Simulation summary

r2SCAN+D3(BJ) predicts that BiLaO2Se in #11 (-1.5% [001] uniaxial strain) has a calculated direct band gap of 2.900 eV.
BLYP predicts that ZnMgO2 in #115 (-1% [001] uniaxial strain) has a calculated direct band gap of 2.011 eV. Experimentally, ZnMgO2 (alloy, P63mc) has a band gap of 4.5 eV (film).